Calculated properties

r²SCAN with spin–orbit coupling predicts that Na2CeO3 (C2/m) has a r2SCAN gap with the coupling of 2.55 eV.

r²SCAN with spin–orbit coupling predicts that C$_{6}$H$_{10}$O$_{3}$N$_{2}$·H$_{2}$O (P1, no. 1) has a r2SCAN gap with the coupling of 4.75 eV.

r²SCAN with spin–orbit coupling predicts that calcium tantalum oxynitride (Pmc2$_{1}$, no. 26) has a r2SCAN gap with the coupling of 1.96 eV. Experimentally, CaTaO2N (orthorhombic perovskite, Pnma) has a band gap of 2.4 eV (powder, diffuse reflectance).

r²SCAN with spin–orbit coupling gives Li$_{2}$HfBr$_{6}$ (P$\bar{3}$1c, no. 163) a r2SCAN gap with the coupling of 3.39 eV.